Within EAM (force field), Al3Co2 [C2/m, No. 12] is found to have a mean atomic volume of 14.3 Å^3/atom.
Ga3Se5TeTl3 [Cm, No. 8] was studied in PBE+D3(BJ), where its mean atomic volume equals 28.4 Å^3/atom.
Within DFT (PBE), Mo2Fe [Fmmm] is found to have a mean atomic volume of 14.5 Å^3/atom.
Within PBE+D3(BJ), MoSTe [R3m, No. 160] is found to have a mean atomic volume of 20.1 Å^3/atom.
Ti2NiSn [Ama2] was studied in DFT (PBE), where its mean atomic volume equals 16.6 Å^3/atom.
Sn3ZnO4 [Pmm2] was studied in PBE+D3(BJ), where its mean atomic volume equals 17.4 Å^3/atom.
Within DFT (PBEsol), LiGaS2 [Pna21] is found to have a mean atomic volume of 20.2 Å^3/atom. In the lab, it shows a volume of 19.90 Å³/atom (diffraction).
Within DFT (PBE), Ba3Nb2O9Ti [P-3m1, No. 164] is found to have a mean atomic volume of 13.8 Å^3/atom.